DFT results

In the lab, unstrained Tl2Ba2CuO6 (Cmce) shows a volume of 15.87 Å³/atom (diffraction). With PBE, we obtain for Tl2Ba2CuO6 [I4/mmm] (+0.75% biaxial strain in the (100) plane) a volume of 16.7 Å³ per atom.

With PBEsol, we obtain for monoclinic Zn<sub>2</sub>SiGeP<sub>4</sub> [No. 7] a hole mass (harmonic mean over directions) of 0.300 m_e.